Relaxed structures from a DFT study of interstitial Mn in As2Se3 (C2/m)

They can include metastable forms and reference structures, such as a clean host or a free molecule. Learned potentials proposed many of the starting structures, and made any amorphous part.

A periodic cell (As20MnSe30, charge +2, net moment 5 μB), relaxed in HSE06:
51
Lattice="-0.8078 0 9.4708 6.8407 -9.333 0.0162 6.8407 9.333 0.0162" pbc="T T T"
Mn 6.843 -3.734 0.024
Se 4.965 -5.603 0.288
Se 4.967 -1.86 0.291
Se 11.844 0.014 0.293
Se 5.003 1.854 0.276
Se 5.08 5.601 0.289
As 2.715 1.796 1.333
As 9.725 -3.73 1.399
As 2.649 -1.889 1.363
As 9.557 0.072 1.35
As 9.487 3.759 1.38
Se 7.108 -7.472 2.712
Se 7.107 0.005 2.712
Se 7.102 3.735 2.724
Se 7.101 7.466 2.725
Se 7.076 -3.734 2.756
Se 3.426 -3.734 3.188
Se 10.322 -1.862 3.229
Se 3.427 -0.011 3.192
Se 10.267 1.877 3.21
Se 3.48 3.727 3.214
As 8.085 -5.632 4.053
As 8.085 -1.836 4.051
As 1.198 0.003 4.058
As 8.037 1.863 4.074
As 8.06 5.601 4.11
As 11.679 0.005 5.447
As 4.837 1.861 5.429
As 4.812 5.598 5.393
As 4.792 -5.631 5.455
As 4.792 -1.837 5.454
Se 9.448 -3.732 6.317
Se 2.556 -1.861 6.275
Se 9.449 -0.011 6.312
Se 2.609 1.877 6.297
Se 9.396 3.728 6.294
Se 5.769 -7.472 6.794
Se 5.797 -3.733 6.755
Se 5.767 0.005 6.794
Se 5.77 3.733 6.779
Se 5.77 7.465 6.78
As 3.152 -3.736 8.108
As 10.229 -1.891 8.141
As 3.385 3.755 8.126
As 3.319 0.07 8.156
As 10.159 1.794 8.172
Se 7.908 -5.608 9.215
Se 7.909 -1.863 9.218
Se 1.031 0.012 9.213
Se 7.872 1.851 9.229
Se 7.795 5.599 9.217

A periodic cell (As20MnSe30, charge +1, net moment 4 μB), relaxed in HSE06 with forces of up to 0.13 eV/Å left:
51
Lattice="-0.8078 0 9.4708 6.8407 -9.333 0.0162 6.8407 9.333 0.0162" pbc="T T T"
Se 5.164 -1.743 0.225
Se 5.126 5.584 0.21
Se 4.951 -5.659 0.268
Se 5.08 1.884 0.278
Se 11.779 0.031 0.444
As 9.464 3.918 0.883
As 2.748 1.79 1.188
As 2.93 -1.692 1.279
As 9.624 -3.928 1.41
As 9.534 -0.172 1.403
Se 7.305 -3.881 2.585
Se 7.021 7.639 2.55
Se 7.128 -7.452 2.7
Se 6.783 3.951 2.758
Se 7.08 -0.227 3.003
Se 10.379 -1.862 3.132
Se 4.158 -3.616 3.174
Se 3.456 -0.046 3.171
Se 3.543 3.733 3.222
Se 10.146 1.875 3.38
Mn 9.105 4.221 3.617
As 1.166 0.001 3.962
As 8.156 -5.701 4.088
As 8.158 -2.102 4.078
As 7.192 5.807 4.114
As 8.154 1.332 4.554
As 4.809 -2.222 5.005
As 4.96 -5.76 5.386
As 11.585 0.004 5.382
As 5.005 1.929 5.448
As 4.757 5.655 5.423
Se 2.727 -1.908 6.199
Se 9.275 -0.093 6.223
Se 2.726 1.919 6.168
Se 9.524 3.777 6.225
Se 9.327 -3.736 6.482
Se 5.882 -3.841 6.553
Se 5.809 3.888 6.742
Se 5.683 7.547 6.733
Se 5.759 -7.616 6.826
Se 5.862 0.211 6.909
As 3.356 -3.643 7.817
As 3.705 0.041 8.097
As 3.391 3.7 8.097
As 10.096 -2.106 8.26
As 10.219 1.797 8.355
Se 7.959 5.719 8.846
Se 7.925 -5.654 9.199
Se 1.103 -0.017 9.244
Se 7.854 1.99 9.214
Se 7.841 -1.929 9.305

A periodic cell (As20MnSe30, net moment 5 μB), relaxed in HSE06:
51
Lattice="-0.8078 0 9.4708 6.8407 -9.333 0.0162 6.8407 9.333 0.0162" pbc="T T T"
Se 5.089 -1.87 0.178
Se 4.981 -5.627 0.321
Se 11.707 0.029 0.339
Se 4.979 1.893 0.316
Se 4.862 5.591 0.333
As 2.65 1.708 1.193
As 9.486 3.884 1.201
As 9.491 -4.186 1.263
As 9.492 0.457 1.268
As 2.8 -1.877 1.387
Mn 8.404 -1.864 2.299
Se 7.273 7.462 2.572
Se 7.023 -7.599 2.683
Se 7.026 3.87 2.704
Se 6.809 -3.876 2.909
Se 6.813 0.144 2.914
Se 10.174 1.9 3.146
Se 3.328 3.705 3.126
Se 3.496 -3.757 3.156
Se 3.489 0.032 3.16
Se 10.911 -1.875 3.273
As 7.885 -5.673 4.034
As 1.239 -0.024 3.992
As 7.892 1.939 4.044
As 8.094 5.625 4.022
As 8.203 -1.867 4.959
As 11.393 -0.21 5.052
As 4.545 5.779 5.056
As 5.745 -1.86 5.398
As 4.993 -5.535 5.537
As 4.989 1.808 5.533
Se 9.173 -3.718 6.168
Se 9.185 -0.018 6.153
Se 2.685 1.855 6.226
Se 9.531 3.755 6.228
Se 2.647 -1.863 6.345
Se 5.65 7.455 6.418
Se 5.697 3.627 6.947
Se 5.706 -7.347 6.961
Se 5.898 -3.741 6.955
Se 5.902 0.024 6.952
As 3.287 -3.539 8.001
As 3.291 -0.203 8.021
As 10.337 2.105 8.143
As 3.47 3.479 8.117
As 9.981 -1.871 8.403
Se 7.71 -1.861 9.121
Se 7.736 -5.747 9.197
Se 1.015 -0.095 9.162
Se 7.731 2.014 9.207
Se 7.852 5.695 9.181

A periodic cell (As20MnSe30, charge -1, net moment 4 μB), relaxed in HSE06:
51
Lattice="-0.8078 0 9.4708 6.8407 -9.333 0.0162 6.8407 9.333 0.0162" pbc="T T T"
Se 8.494 5.625 0.034
Se 4.937 -5.584 0.147
Se 11.857 0.154 0.211
Se 5.033 1.703 0.262
Se 4.935 5.378 0.319
As 2.73 1.808 1.19
As 9.43 3.745 1.285
As 9.604 -3.706 1.376
As 9.67 -0.096 1.392
As 2.674 -2.032 1.539
Se 6.826 -3.808 2.639
Se 10.878 -1.87 2.682
Se 7.184 -0.175 2.75
Se 7.126 -7.541 2.786
Se 7.405 7.513 2.811
Se 7.198 3.569 2.887
Se 3.585 -3.793 3.205
Se 3.618 0.018 3.373
Se 10.394 1.729 3.353
Se 3.258 4.037 3.359
As 7.809 -5.605 4.054
As 7.386 -2.084 4.23
As 8.17 1.699 4.188
As 1.401 0.07 4.269
As 8.208 5.43 4.309
Mn 9.866 -2.836 4.716
As 4.624 -5.703 5.225
As 4.644 -1.73 5.185
As 5.503 5.767 5.24
As 4.668 1.977 5.279
As 11.876 -0.025 5.417
Se 9.59 -0.342 6.113
Se 2.449 1.964 6.127
Se 9.233 3.689 6.096
Se 2.425 -1.84 6.221
Se 5.653 0.121 6.58
Se 5.718 -7.429 6.695
Se 5.449 -3.816 6.684
Se 5.668 3.863 6.73
Se 8.874 -3.762 6.785
Se 6.042 7.516 6.812
As 3.35 -3.638 7.982
As 10.083 -1.946 8.073
As 3.227 3.782 8.101
As 3.371 -0.061 8.196
As 10.089 1.9 8.281
Se 7.938 -1.694 9.156
Se 7.794 1.983 9.209
Se 7.84 -5.742 9.283
Se 1.059 -0.021 9.29
Se 4.356 -1.927 9.455

A periodic cell (As20MnSe30, charge +3, net moment 4 μB), relaxed in HSE06:
51
Lattice="-0.8078 0 9.4708 6.8407 -9.333 0.0162 6.8407 9.333 0.0162" pbc="T T T"
Mn 6.842 -3.733 0.025
Se 4.986 -5.583 0.23
Se 4.988 -1.883 0.23
Se 11.847 0.046 0.287
Se 5.006 1.828 0.273
Se 5.076 5.602 0.299
As 2.654 -1.911 1.327
As 9.495 3.778 1.346
As 9.696 -3.733 1.438
As 9.566 0.107 1.385
As 2.724 1.759 1.367
Se 7.112 -7.486 2.681
Se 7.113 0.017 2.683
Se 7.115 3.735 2.68
Se 7.116 7.463 2.679
Se 7.073 -3.734 2.763
Se 3.431 -3.733 3.155
Se 3.429 -0.002 3.174
Se 10.269 1.868 3.195
Se 10.301 -1.855 3.284
Se 3.458 3.715 3.265
As 1.189 -0.012 4.033
As 8.053 -5.649 4.056
As 8.055 -1.819 4.057
As 8.029 1.878 4.05
As 8.064 5.599 4.082
As 4.803 5.6 5.418
As 4.823 -5.646 5.451
As 4.824 -1.819 5.454
As 11.685 -0.009 5.47
As 4.844 1.877 5.454
Se 2.577 -1.85 6.226
Se 9.417 3.722 6.241
Se 9.446 0 6.33
Se 2.605 1.866 6.316
Se 9.44 -3.733 6.35
Se 5.801 -3.733 6.75
Se 5.764 -7.483 6.823
Se 5.764 0.019 6.825
Se 5.754 3.735 6.824
Se 5.755 7.464 6.822
As 3.183 -3.734 8.065
As 3.312 0.106 8.121
As 10.151 1.76 8.137
As 10.222 -1.91 8.174
As 3.383 3.776 8.16
Se 1.03 0.039 9.215
Se 7.871 1.819 9.235
Se 7.801 5.596 9.205
Se 7.887 -5.583 9.279
Se 7.889 -1.885 9.279

A periodic cell (As20MnSe30, charge -3, net moment 2 μB), relaxed in HSE06:
51
Lattice="-0.8078 0 9.4708 6.8407 -9.333 0.0162 6.8407 9.333 0.0162" pbc="T T T"
Se 5.05 1.908 0.285
Se 5.029 -1.846 0.45
Se 11.855 0.066 0.437
Se 5.117 5.697 0.484
Se 4.928 -5.525 0.603
As 9.482 -0.004 1.184
As 2.823 1.915 1.26
As 9.686 -3.74 1.402
As 2.599 -1.73 1.424
As 9.439 3.767 1.538
Se 6.915 -0.064 2.346
Se 7.036 7.881 2.506
Se 7.027 -3.869 2.572
Se 7.114 -7.309 2.728
Se 6.866 3.873 2.678
Se 10.156 -1.808 3.174
Se 3.427 0.102 3.2
Se 10.239 1.772 3.188
Se 3.501 3.836 3.191
Se 3.217 -3.751 3.299
As 7.859 -1.746 3.828
As 8.053 -5.478 4.02
As 1.132 0.119 3.975
As 7.794 5.473 4.125
As 8.304 0.82 4.248
Mn 7.602 3.068 4.92
As 5.433 1.84 5.314
As 4.785 -5.567 5.406
As 4.896 -1.87 5.433
As 4.97 5.9 5.454
As 11.895 0.118 5.617
Se 9.58 -3.621 6.298
Se 2.679 -1.825 6.321
Se 2.572 1.863 6.44
Se 9.68 0.096 6.515
Se 9.461 3.739 6.461
Se 5.915 3.795 6.647
Se 5.839 -3.765 6.675
Se 5.972 -0.119 6.731
Se 5.907 -7.247 6.788
Se 6 7.571 6.872
As 3.259 3.635 7.95
As 3.36 0.086 8.047
As 10.214 1.932 8.295
As 10.361 -1.898 8.39
As 3.375 -3.611 8.505
Se 7.984 -5.537 9.139
Se 8.017 -1.882 9.085
Se 7.904 1.909 9.104
Se 1.132 0.053 9.16
Se 7.891 5.693 9.296

A periodic cell (As20MnSe30, charge +5, net moment 2 μB), relaxed in HSE06:
51
Lattice="-0.8078 0 9.4708 6.8407 -9.333 0.0162 6.8407 9.333 0.0162" pbc="T T T"
Se 4.571 -1.869 0.066
Se 4.937 -5.452 0.261
Se 11.947 0.068 0.291
Se 4.941 1.727 0.259
Se 5.113 5.535 0.281
Mn 6.706 -1.861 1.231
As 2.251 -1.861 1.28
As 2.621 1.831 1.285
As 9.465 3.77 1.292
As 9.505 -3.756 1.514
As 9.512 0.026 1.505
Se 6.936 7.465 2.736
Se 7.232 -7.447 2.811
Se 7.231 -3.719 2.811
Se 7.228 -0.012 2.819
Se 7.247 3.714 2.813
Se 3.358 -3.667 2.959
Se 3.357 -0.077 2.961
Se 3.604 3.674 3.141
Se 10.447 1.935 3.155
Se 10.316 -1.865 3.41
As 1.213 -0.057 4.069
As 8.061 5.661 4.089
As 8.075 -1.866 4.223
As 8.421 -5.897 4.384
As 8.43 2.156 4.387
As 4.907 -5.567 5.379
As 4.763 -1.869 5.433
As 4.893 1.828 5.37
As 11.67 0.033 5.473
As 4.813 5.563 5.456
Se 2.561 1.837 6.028
Se 9.409 3.761 6.043
Se 2.5 -1.862 6.143
Se 9.47 -3.771 6.397
Se 9.482 0.021 6.386
Se 5.714 -7.369 6.832
Se 5.649 -3.719 6.845
Se 5.656 -0.014 6.832
Se 5.703 3.627 6.82
Se 5.78 7.462 6.858
As 3.144 -3.806 8.115
As 3.144 0.071 8.124
As 10.156 1.753 8.227
As 3.312 3.853 8.23
As 10.5 -1.868 8.29
Se 0.827 0.158 9.143
Se 7.668 5.427 9.161
Se 7.83 -5.45 9.333
Se 7.942 -1.855 9.314
Se 7.829 1.727 9.34

A periodic cell (As20MnSe30, charge +7), relaxed in HSE06:
51
Lattice="-0.8078 0 9.4708 6.8407 -9.333 0.0162 6.8407 9.333 0.0162" pbc="T T T"
Se 4.839 -1.866 0.1
Se 8.423 -1.861 0.136
Se 4.947 -5.571 0.201
Se 4.941 1.839 0.201
Se 4.971 5.557 0.335
Se 11.808 0.043 0.354
As 2.426 -1.869 1.315
As 2.605 1.746 1.3
As 9.445 3.851 1.323
Mn 6.677 -1.865 1.414
As 9.471 -3.852 1.524
As 9.475 0.109 1.539
Se 7.167 -3.557 2.649
Se 7.094 7.468 2.593
Se 7.165 -0.177 2.656
Se 7.178 -7.516 2.836
Se 7.185 3.78 2.832
Se 3.444 -3.671 3.018
Se 3.446 -0.054 3.012
Se 10.434 1.858 3.127
Se 3.589 3.741 3.101
Se 10.523 -1.866 3.174
As 1.261 -0.091 4.043
As 8.099 5.691 4.059
As 8.355 -5.951 4.331
As 8.36 2.216 4.336
As 8.684 -1.868 4.681
As 4.876 -5.602 5.297
As 4.788 -1.866 5.336
As 4.874 1.871 5.294
As 11.748 0.051 5.426
As 4.914 5.555 5.415
Se 2.517 1.85 6.005
Se 9.359 3.756 6.022
Se 9.467 -3.746 6.157
Se 2.557 -1.865 6.191
Se 9.462 0.011 6.16
Se 5.737 -7.396 6.737
Se 5.703 -3.763 6.701
Se 5.705 0.032 6.696
Se 5.741 3.662 6.736
Se 5.621 7.467 7.014
As 3.224 -3.781 8.073
As 3.218 0.038 8.064
As 10.372 -1.869 8.268
As 10.106 1.873 8.341
As 3.268 3.724 8.32
Se 0.939 0.045 9.129
Se 7.78 5.547 9.154
Se 7.834 -5.492 9.297
Se 7.835 1.761 9.313

A periodic cell (As20MnSe30, charge +7), relaxed in HSE06:
51
Lattice="-0.8078 0 9.4708 6.8407 -9.333 0.0162 6.8407 9.333 0.0162" pbc="T T T"
Se 4.961 -5.63 0.19
Se 4.963 1.903 0.19
Se 5.028 5.615 0.243
Se 11.864 -0.009 0.259
As 2.451 -1.865 1.15
As 2.665 1.855 1.254
As 9.5 3.743 1.271
As 9.492 -3.727 1.529
As 9.49 -0.004 1.527
Mn 6.583 -1.861 1.58
Se 7.054 7.466 2.519
Se 7.233 -7.521 2.738
Se 7.238 3.785 2.735
Se 3.454 -3.66 2.894
Se 3.455 -0.074 2.895
Se 7.321 -3.651 3.092
Se 7.312 -0.081 3.112
Se 3.582 3.641 3.138
Se 10.576 -1.87 3.223
Se 10.423 1.963 3.156
As 1.255 -0.112 3.917
As 8.098 5.711 3.933
As 8.361 -5.921 4.32
As 8.364 2.179 4.319
As 8.576 -1.868 4.479
As 4.855 -5.592 5.338
As 4.854 1.858 5.333
As 4.686 -1.868 5.434
As 4.875 5.549 5.437
As 11.715 0.052 5.456
Se 2.554 1.805 6.068
Se 9.396 3.796 6.09
Se 9.44 -3.774 6.189
Se 9.439 0.038 6.19
Se 2.45 -1.865 6.405
Se 5.709 -7.383 6.812
Se 5.641 -3.716 6.767
Se 5.643 -0.019 6.761
Se 5.709 3.647 6.806
Se 5.64 7.466 6.939
As 3.163 -3.831 8.022
As 3.159 0.092 8.021
As 10.32 -1.865 8.214
As 10.155 1.8 8.288
As 3.319 3.804 8.274
Se 0.907 0.153 9.074
Se 7.747 5.441 9.093
Se 7.828 -5.489 9.352
Se 3.96 -1.863 9.434
Se 7.822 1.76 9.352
Se 7.755 -1.871 9.465

A periodic cell (As20MnSe30, charge -2, net moment 1 μB), relaxed in HSE06:
51
Lattice="-0.8078 0 9.4708 6.8407 -9.333 0.0162 6.8407 9.333 0.0162" pbc="T T T"
Se 8.407 5.641 0.084
Se 4.888 -5.592 0.237
Se 11.88 0.166 0.173
Se 5.113 1.664 0.262
Se 4.899 5.354 0.407
As 2.81 1.774 1.108
As 9.365 3.758 1.35
As 9.588 -3.678 1.445
As 9.641 -0.135 1.382
As 2.592 -1.998 1.497
Se 6.695 -3.815 2.695
Se 10.812 -1.891 2.73
Se 7.297 -0.3 2.698
Se 7.155 -7.519 2.795
Se 7.393 7.655 2.773
Se 7.162 3.469 2.938
Se 3.48 -3.83 3.26
Se 10.4 1.705 3.284
Se 3.662 0.051 3.413
Se 3.145 4.306 3.573
As 7.645 -5.557 4.089
As 8.2 1.552 4.137
As 1.377 0.099 4.25
As 7.591 -2.189 4.314
As 8.185 5.256 4.385
Mn 9.849 -2.819 4.746
As 4.67 -1.557 5.086
As 4.64 -5.739 5.21
As 5.265 5.883 5.156
As 4.655 2.144 5.34
As 12.052 -0.08 5.398
Se 9.71 -0.61 5.901
Se 9.195 3.646 6.06
Se 2.535 -1.81 6.198
Se 2.452 1.99 6.184
Se 5.693 0.226 6.536
Se 5.699 -7.454 6.681
Se 5.459 -3.962 6.703
Se 8.883 -3.746 6.759
Se 5.559 3.997 6.774
Se 6.157 7.51 6.776
As 3.422 -3.643 7.966
As 10.104 -1.958 8.044
As 3.488 -0.06 8.123
As 3.214 3.831 8.09
As 10.042 1.922 8.367
Se 7.953 -1.659 9.065
Se 1.124 -0.047 9.222
Se 7.74 2.031 9.211
Se 7.815 -5.802 9.317
Se 4.445 -1.944 9.388

A periodic cell (As20MnSe30, charge -2, net moment 3 μB), relaxed in HSE06:
51
Lattice="-0.8078 0 9.4708 6.8407 -9.333 0.0162 6.8407 9.333 0.0162" pbc="T T T"
Se 8.445 5.647 0.061
Se 4.903 -5.581 0.24
Se 11.848 0.158 0.17
Se 5.076 1.674 0.311
Se 4.932 5.385 0.38
As 2.767 1.771 1.157
As 9.595 -0.097 1.349
As 9.407 3.761 1.308
As 9.613 -3.704 1.42
As 2.589 -1.992 1.507
Se 7.218 -0.215 2.643
Se 6.772 -3.825 2.709
Se 10.817 -1.853 2.702
Se 7.144 -7.534 2.822
Se 7.376 7.642 2.776
Se 7.153 3.522 2.915
Se 3.515 -3.819 3.226
Se 10.361 1.708 3.297
Se 3.67 0.046 3.412
Se 3.241 4.047 3.355
As 7.782 -5.575 4.099
As 8.135 1.595 4.104
As 1.372 0.08 4.242
As 7.452 -2.127 4.274
As 8.21 5.257 4.366
Mn 9.848 -2.818 4.743
As 4.643 -1.56 5.109
As 4.642 -5.718 5.217
As 5.401 5.825 5.201
As 11.914 -0.063 5.391
As 4.72 2.099 5.37
Se 9.613 -0.35 6.117
Se 9.184 3.65 6.06
Se 2.498 -1.819 6.229
Se 2.493 1.988 6.176
Se 5.702 0.173 6.56
Se 5.711 -7.436 6.653
Se 5.478 -3.946 6.699
Se 8.881 -3.785 6.785
Se 5.635 3.907 6.833
Se 6.084 7.521 6.765
As 3.424 -3.644 7.951
As 10.083 -1.934 8.068
As 3.26 3.792 8.125
As 3.445 -0.068 8.165
As 10.086 1.925 8.316
Se 7.924 -1.688 9.092
Se 1.109 -0.056 9.216
Se 7.776 2.019 9.162
Se 7.846 -5.795 9.319
Se 4.409 -1.952 9.415

A periodic cell (As20MnSe30, charge +6, net moment 5 μB), relaxed in HSE06:
51
Lattice="-0.8078 0 9.4708 6.8407 -9.333 0.0162 6.8407 9.333 0.0162" pbc="T T T"
Se 4.564 -1.864 0.036
Se 4.957 -5.457 0.244
Se 4.955 1.728 0.243
Se 11.939 0.065 0.296
Se 5.097 5.529 0.279
As 2.221 -1.864 1.244
Mn 6.67 -1.861 1.244
As 2.628 1.836 1.294
As 9.474 3.764 1.297
As 9.479 -3.742 1.519
As 9.485 0.006 1.509
Se 7.29 3.684 2.737
Se 6.932 7.464 2.718
Se 7.276 -7.422 2.76
Se 7.213 -3.722 2.825
Se 7.214 0 2.824
Se 3.37 -3.681 2.926
Se 3.366 -0.081 2.936
Se 10.446 1.928 3.118
Se 3.604 3.691 3.117
Se 10.288 -1.854 3.415
As 1.219 -0.051 4.036
As 8.064 5.643 4.046
As 8.047 -1.86 4.227
As 8.443 -5.872 4.385
As 8.446 2.137 4.377
As 4.937 -5.574 5.395
As 4.782 -1.87 5.44
As 4.932 1.839 5.384
As 11.708 0.038 5.529
As 4.856 5.564 5.502
Se 2.594 1.818 5.983
Se 9.44 3.772 6.009
Se 2.51 -1.876 6.122
Se 9.489 -3.763 6.383
Se 9.494 0.042 6.385
Se 5.696 -7.364 6.902
Se 5.628 -3.726 6.88
Se 5.63 -0.007 6.869
Se 5.694 3.631 6.883
Se 5.793 7.465 6.921
As 3.143 -3.808 8.106
As 3.147 0.081 8.115
As 10.149 1.746 8.238
As 3.305 3.851 8.22
As 10.478 -1.873 8.302
Se 0.802 0.182 9.169
Se 7.642 5.413 9.177
Se 7.901 -1.864 9.305
Se 7.808 -5.473 9.374
Se 7.808 1.742 9.364

A periodic cell (As20MnSe30, charge +7, net moment 4 μB), relaxed in HSE06:
51
Lattice="-0.8078 0 9.4708 6.8407 -9.333 0.0162 6.8407 9.333 0.0162" pbc="T T T"
Mn 6.851 -3.731 0.032
Se 4.98 -5.547 0.176
Se 4.974 -1.914 0.184
Se 5.057 1.769 0.241
Se 11.892 0.091 0.251
Se 5.144 5.601 0.284
As 2.577 -1.892 1.334
As 2.732 1.801 1.35
As 9.762 -3.734 1.387
As 9.574 0.067 1.376
As 9.425 3.763 1.358
Se 7.171 -7.442 2.566
Se 7.169 -0.027 2.584
Se 7.127 3.704 2.583
Se 7.118 7.495 2.582
Se 7.057 -3.732 2.727
Se 3.368 -3.72 3.131
Se 3.386 0.044 3.156
Se 10.238 1.825 3.183
Se 3.438 3.741 3.239
Se 10.283 -1.888 3.263
As 8.026 -5.638 4.025
As 8.032 -1.833 4.032
As 1.141 0.016 3.997
As 7.992 1.849 4.02
As 7.992 5.601 4.015
As 4.826 -5.645 5.461
As 4.833 -1.818 5.464
As 11.727 0.002 5.508
As 4.895 1.864 5.496
As 4.904 5.599 5.512
Se 2.584 -1.848 6.228
Se 9.419 3.727 6.242
Se 2.648 1.864 6.338
Se 9.521 -3.746 6.39
Se 9.482 0 6.355
Se 5.76 -3.732 6.794
Se 5.702 -7.449 6.912
Se 5.699 -0.017 6.927
Se 5.769 3.709 6.941
Se 5.764 7.49 6.94
As 3.138 -3.736 8.1
As 3.299 0.072 8.13
As 10.138 1.79 8.144
As 10.298 -1.89 8.174
As 3.461 3.751 8.159
Se 7.745 5.593 9.247
Se 7.9 -5.561 9.29
Se 7.898 -1.906 9.303
Se 0.976 0.088 9.256
Se 7.824 1.781 9.282

A periodic cell (As20MnSe30, net moment 3 μB), relaxed in HSE06:
51
Lattice="-0.8078 0 9.4708 6.8407 -9.333 0.0162 6.8407 9.333 0.0162" pbc="T T T"
Se 4.977 -5.602 0.094
Se 8.508 5.645 0.052
Se 5.058 1.698 0.186
Se 11.844 0.165 0.275
Se 4.917 5.39 0.342
As 2.766 1.808 1.173
As 9.581 -3.63 1.366
As 9.624 -0.032 1.377
As 9.433 3.765 1.366
As 2.669 -1.954 1.479
Se 6.755 -3.783 2.617
Se 10.809 -1.887 2.7
Se 7.141 -0.154 2.724
Se 7.159 -7.495 2.769
Se 7.422 7.53 2.821
Se 7.244 3.604 2.861
Se 3.607 -3.785 3.272
Se 10.379 1.72 3.317
Se 3.645 0.042 3.383
Se 3.164 4.25 3.543
As 7.675 -5.559 4.08
As 7.338 -2.06 4.201
As 8.163 1.716 4.173
As 1.419 0.072 4.256
As 8.24 5.483 4.341
Mn 9.848 -2.818 4.744
As 4.616 -1.791 5.136
As 4.594 -5.708 5.202
As 4.69 1.981 5.297
As 5.516 5.755 5.271
As 12.02 -0.079 5.409
Se 9.69 -0.553 5.93
Se 9.209 3.651 6.091
Se 2.404 -1.851 6.183
Se 2.476 1.973 6.157
Se 5.606 0.092 6.61
Se 5.695 -7.474 6.702
Se 5.434 -3.837 6.653
Se 5.713 3.849 6.749
Se 8.888 -3.749 6.789
Se 6.1 7.478 6.855
As 3.346 -3.683 7.981
As 10.114 -2.008 8.124
As 3.418 -0.072 8.111
As 3.231 3.728 8.097
As 10.088 1.889 8.302
Se 7.938 -1.695 9.131
Se 7.852 -5.801 9.216
Se 7.796 1.998 9.286
Se 4.349 -1.952 9.422
Se 1.036 -0.033 9.362

A periodic cell (As20MnSe30, charge +2, net moment 5 μB), relaxed in DD-RSH-CAM:
51
Lattice="-0.8078 0 9.4708 6.8407 -9.333 0.0162 6.8407 9.333 0.0162" pbc="T T T"
Mn 6.843 -3.733 0.023
Se 4.959 -5.616 0.3
Se 4.961 -1.846 0.303
Se 11.857 0.025 0.286
Se 5.015 1.843 0.268
Se 5.096 5.6 0.289
As 2.712 1.81 1.335
As 9.74 -3.731 1.407
As 2.634 -1.886 1.36
As 9.554 0.06 1.351
As 9.471 3.754 1.379
Se 7.113 -7.459 2.718
Se 7.113 -0.007 2.719
Se 7.092 3.734 2.739
Se 7.095 7.466 2.74
Se 7.082 -3.734 2.784
Se 3.431 -3.733 3.193
Se 10.338 -1.867 3.234
Se 3.436 -0.02 3.203
Se 10.277 1.884 3.221
Se 3.499 3.732 3.221
As 8.102 -5.632 4.08
As 8.101 -1.835 4.08
As 1.199 0.008 4.069
As 8.039 1.859 4.084
As 8.061 5.6 4.122
As 4.775 -5.63 5.429
As 4.774 -1.836 5.428
As 11.677 0.008 5.44
As 4.835 1.858 5.423
As 4.811 5.599 5.384
Se 9.441 -3.733 6.313
Se 2.536 -1.866 6.27
Se 9.437 -0.017 6.301
Se 2.596 1.885 6.286
Se 9.377 3.733 6.288
Se 5.793 -3.733 6.728
Se 5.763 -7.459 6.787
Se 5.764 -0.008 6.787
Se 5.782 3.734 6.765
Se 5.783 7.464 6.766
As 3.137 -3.736 8.098
As 10.245 -1.886 8.141
As 3.401 3.75 8.126
As 3.323 0.057 8.152
As 10.162 1.806 8.169
Se 7.915 -5.621 9.202
Se 7.916 -1.85 9.205
Se 1.02 0.023 9.22
Se 7.859 1.842 9.235
Se 7.778 5.598 9.214

A periodic cell (As20MnSe30, charge +1, net moment 4 μB), relaxed in DD-RSH-CAM with forces of up to 0.11 eV/Å left:
51
Lattice="-0.8078 0 9.4708 6.8407 -9.333 0.0162 6.8407 9.333 0.0162" pbc="T T T"
Se 5.157 -1.757 0.221
Se 5.142 5.598 0.172
Se 4.995 -5.664 0.257
Se 5.097 1.879 0.266
Se 11.807 0.009 0.405
As 9.489 3.865 0.907
As 2.766 1.807 1.196
As 2.911 -1.72 1.287
As 9.624 -3.89 1.423
As 9.522 -0.098 1.368
Se 7.014 7.669 2.526
Se 7.335 -3.887 2.605
Se 7.149 -7.448 2.74
Se 6.78 3.971 2.678
Se 7.098 -0.213 2.963
Se 4.179 -3.595 3.161
Se 10.385 -1.863 3.179
Se 3.473 -0.055 3.187
Se 3.582 3.714 3.23
Se 10.196 1.839 3.36
Mn 9.128 4.207 3.7
As 1.184 0.001 3.995
As 8.2 -5.708 4.138
As 8.162 -2.088 4.104
As 7.096 5.827 4.072
As 8.16 1.35 4.515
As 4.78 -2.164 5.013
As 11.557 -0.015 5.346
As 4.958 -5.739 5.413
As 4.973 1.905 5.421
As 4.706 5.644 5.359
Se 2.696 -1.917 6.224
Se 9.253 -0.081 6.221
Se 2.691 1.891 6.169
Se 9.521 3.768 6.288
Se 9.279 -3.743 6.474
Se 5.863 -3.813 6.577
Se 5.786 3.879 6.703
Se 5.655 7.526 6.701
Se 5.739 -7.629 6.839
Se 5.86 0.196 6.876
As 3.402 -3.621 7.891
As 3.657 0.033 8.082
As 3.403 3.726 8.094
As 10.112 -2.079 8.237
As 10.264 1.788 8.312
Se 7.963 5.69 8.9
Se 7.928 -5.633 9.23
Se 7.843 1.934 9.22
Se 7.842 -1.931 9.322
Se 1.111 -0.026 9.25

A periodic cell (As20MnSe30, net moment 5 μB), relaxed in DD-RSH-CAM:
51
Lattice="-0.8078 0 9.4708 6.8407 -9.333 0.0162 6.8407 9.333 0.0162" pbc="T T T"
Se 5.1 -1.869 0.167
Se 4.991 -5.61 0.321
Se 11.711 0.03 0.328
Se 4.987 1.877 0.316
Se 4.865 5.584 0.32
As 2.652 1.7 1.214
As 9.49 3.893 1.222
As 9.492 -4.187 1.251
As 9.496 0.457 1.254
As 2.79 -1.874 1.384
Mn 8.361 -1.862 2.263
Se 7.28 7.461 2.578
Se 7.029 -7.598 2.682
Se 7.034 3.867 2.702
Se 6.778 -3.892 2.925
Se 6.78 0.159 2.935
Se 10.178 1.897 3.142
Se 3.332 3.706 3.124
Se 3.5 -3.765 3.165
Se 3.492 0.037 3.171
Se 10.918 -1.874 3.272
As 7.885 -5.674 4.047
As 1.237 -0.022 4.011
As 8.094 5.621 4.041
As 7.893 1.94 4.058
As 8.197 -1.867 4.969
As 11.412 -0.201 5.048
As 4.566 5.775 5.051
As 5.727 -1.86 5.407
As 4.986 -5.55 5.533
As 4.98 1.825 5.531
Se 9.185 -3.718 6.176
Se 9.194 -0.019 6.161
Se 2.67 1.861 6.228
Se 9.517 3.747 6.232
Se 2.672 -1.863 6.323
Se 5.659 7.457 6.43
Se 5.699 3.649 6.946
Se 5.706 -7.368 6.957
Se 5.894 -3.756 6.96
Se 5.896 0.037 6.958
As 3.3 -3.546 8
As 3.302 -0.192 8.016
As 3.466 3.487 8.13
As 10.33 2.103 8.153
As 9.987 -1.873 8.358
Se 7.708 -1.864 9.064
Se 7.737 -5.756 9.188
Se 1.009 -0.1 9.174
Se 7.735 2.023 9.196
Se 7.847 5.7 9.191
